Calculated properties

cubic distrontium silicide (Fm-3m, cubic), (001)-plane biaxial strain: +1.6% by DFT-PBEsol => volume 36.5 Å³ per atom [measured: unstrained Sr2Si (Pnma): volume = 33.35 Å³/atom (diffraction)]
orthorhombic ordered Nb0.5Ta0.5W0.5Mo0.5 (Pmmm, orthorhombic) by DFT (LDA) (remark: doubtful: it includes the strain energy of another functional's geometry) => formation energy -0.10 eV atom⁻¹
rhombohedral Ti2GaN (R-3m, rhombohedral) by HISS => density of states N(E) averaged over approximately EF ± 0.2 eV 0.275 states/eV per atom, average vF 4.747 10⁵ m/s
Zn3SnTe4 (I-42m) by SCAN0 => volume 32.0 Å³ per atom